With WC, we obtain for trigonal ZrTiS2Se2 (P-3m1) an electronic density of states near the Fermi level (within about 0.2 eV) of 0.175 states/eV per atom.

With PBE, we obtain for spinel cadmium orthostannate a calculated smallest direct gap of 0.255 eV.

Calculations on Pt2NiAg2Cu7 (Pmmm) (at 8 GPa) with PBEsol yield a mean atomic volume of 12.3 Å3/atom.

With SevenNet-0 (machine-learned potential), we obtain for trigonal Li2PbMgP2O8 (P-3) (remark: without LO-TO splitting) an ω_max(Γ) of 1019 1/cm.

With PW91, we obtain for cubic Mn6IrFeN2 (manganese iridium iron nitride) (Fm-3m) an electronic density of states near the Fermi level (within about 0.2 eV) of 1.195 states/eV per atom, a degree of spin polarisation around E_F of 12.20 % and a maximum site-projected spin moment of 2.935 μB.

With BLYP, we obtain for ReO3-type tungsten(VI) oxide (-1.5% biaxial strain in the (001) plane) (remark: without LO-TO splitting) an ω_max(Γ) of 617 1/cm.

In the lab, unstrained Se (P3221) shows a smallest direct gap of 1.95 eV (at an unstated temperature). With PBE+D3(BJ), we obtain for trigonal Se (selenium) (P3121) (-2% uniaxial strain along [11-20]) a calculated smallest direct gap of 0.423 eV.

Calculations on Nb2AlC MAX phase (P63/mmc) (at 6 GPa) with PBE yield a relative volume change of -3.152 %.

With PBEsol, we obtain for hexagonal intermetallic Ag2In (P63/mmc) an electronic density of states near the Fermi level (within about 0.2 eV) of 0.246 states/eV per atom.

Calculations on cubic CaSrHfZrO6 (F-43m) with LDA yield an E_form of -3.64 eV per atom.

With MACE-MPA-0 (machine-learned potential), we obtain for tetragonal RuIrO4 (ruthenium iridium oxide) (P-421m) (+1.5% biaxial strain in the (110) plane) a mean atomic volume of 11.2 Å3/atom.

Calculations on trigonal ordered Sn0.25Si0.75C (P3m1) with PBEsol yield a calculated smallest direct gap of 2.479 eV.

Calculations on Zr2Au3In3 (Amm2) with SevenNet-l3i5 (machine-learned potential) yield an E_form of -0.33 eV per atom.

Calculations on cubic cesium tin tribromide (Pm-3m) with HSE06 yield a calculated smallest direct gap of 0.916 eV.

In the lab, unstrained CsMnI3 (P63/mmc) shows an ordered moment of 3.7 μB (powder, for Mn, neutron diffraction). With PBE, we obtain for CsMnI3 (P63/mmc) (-2.4% biaxial strain in the (0001) plane) a maximum site-projected spin moment of 4.217 μB, a strain energy of 4.228 meV per atom and a mean in-plane stress σ_∥ (positive = tensile) of -0.662 GPa.

Calculations on tetragonal La2NiTi3O10 (lanthanum nickel titanium oxide) (I-4m2) (-1.5% biaxial strain in the (110) plane) with PBEsol yield a strain component in the direction normal to (110) of 1.081 %.